Simulation summary

compound, space group, case, method, remark, result, experiment
Sr₅Bi₂OSe, "P4/mmm, no. 123", -, PBEsol+D3(BJ), doubtful: the result may owe much to the strain of another method's geometry, theoretical smallest direct gap 0.767 eV, -
YOH, "F4̄3m, no. 216", same cell size and shape as LaOH, HSE06, -, theoretical smallest direct gap 5.115 eV; hole mass (harmonic mean over directions) 1.544 m_e, -
As₂SnTeSe₄, "P1, no. 1", same cell size and shape as Sb₂SnTeSe₄, evGW0@r²SCAN, -, theoretical smallest direct gap 2.085 eV, -
Ga₂AlB₂N₅, "R3m, no. 160", -, HSE06, -, theoretical smallest direct gap 4.628 eV, -
MgSc₂HfO₆, "R3, no. 146", -, HSE06, -, theoretical smallest direct gap 6.476 eV, -
Ag3InAl2Se6, I-42d, -, HSE06, -, theoretical smallest direct gap 1.810 eV; energy relative to the I-4 order 0.976 meV/atom, -
InAl₄PSb₄, "I4̄, no. 82", under an applied pressure of 1 GPa, r2SCAN, -, theoretical smallest direct gap 1.783 eV, -
Sr₂UPbO₆, "Fm3̄m, no. 225", -, HSE06, -, theoretical smallest direct gap 2.341 eV, -
Pb₂ZrO₆, "P3̄m1, no. 164", same cell size and shape as Ce₂ZrO₆, HSE06, -, theoretical smallest direct gap 1.355 eV, -
Zn₂GeO₄, "I4̄2d, no. 122", -, PBEsol+U, -, theoretical smallest direct gap 2.553 eV, "Zn2GeO4 (R-3): band gap 4.4 eV (powder, diffuse reflectance)"
Ge4SSe2Te, R3m, -, HSE06, -, theoretical smallest direct gap 0.892 eV; hole mass (harmonic mean over directions) 0.361 m_e, -
scheelite LuNbO₄, "I4₁/a, no. 88", -, PBEsol0, -, theoretical smallest direct gap 6.285 eV, -
LiNbRhAl, "F4̄3m, no. 216", -, HSE06, -, theoretical smallest direct gap 1.327 eV; shear modulus (Hill average) 96.50 GPa; Young's modulus (Hill average) 242.9 GPa; elastic constant C11 253.2 GPa; elastic constant C12 125.0 GPa; elastic constant C44 126.9 GPa, -
ZnPtF₆, "R3̄, no. 148", same cell size and shape as NiPtF₆, B3LYP, -, theoretical smallest direct gap 4.640 eV, -
Sr₄ZnCdSi₄O₂S₁₂, "P4̄, no. 81", under uniaxial strain of +2% in the [100] direction, RS-DDH, -, theoretical smallest direct gap 5.108 eV, -
InGaSSe, "Pmn2₁, no. 31", +1% (001) biaxial strain, GLLB-SC, -, theoretical smallest direct gap 2.581 eV, -
Li₂CdTe₂, "P2₁/m, no. 11", -, BLYP, -, theoretical smallest direct gap 0.400 eV, -
alpha-B, R-3m, +0.8% uniaxial strain along [11-20], HSE03, -, theoretical smallest direct gap 2.308 eV; hole mass (harmonic mean over directions) 0.274 m_e, "B (amorphous): smallest direct gap 1.38 eV (film, from spectral dependence of imaginary permittivity, optical constants); unstrained B (β-rhombohedral, R-3m): hole mass 1.8 m_e"
MgZnTiO4, Cm, -, PBEsol, -, theoretical smallest direct gap 2.419 eV, -
CaPb3Ge2O8, C2, +1% uniaxial strain along [010], r²SCAN+SOC, -, theoretical smallest direct gap 3.155 eV, -
Tl2GeSe3, P-1, +0.75% biaxial strain in the (001) plane, HSE06, -, theoretical smallest direct gap 2.028 eV; hole mass (harmonic mean over directions) 0.617 m_e, "unstrained Tl2GeSe3 (triclinic, P-1): band gap 1.7 eV"
Be₃HgZn₃Te₇, "R3m, no. 160", -, HSE06, -, theoretical smallest direct gap 1.829 eV, -
Cd₂ZnSSe₂, "Cmc2₁, no. 36", under uniaxial strain of +2.4% in the [100] direction, HSE06, -, "theoretical smallest direct gap 1.974 eV; energy relative to the unstrained cell 2.412 meV/atom; uniaxial stress, positive in tension 1.322 GPa", -
MgZn₂O₃, "P3m1, no. 156", under uniaxial strain of -1.2% in the [112̄0] direction, optB86b-vdW, -, theoretical smallest direct gap 1.244 eV, "MgZn2O3 (alloy, P63mc): band gap 3.99 eV (film, optical transmission)"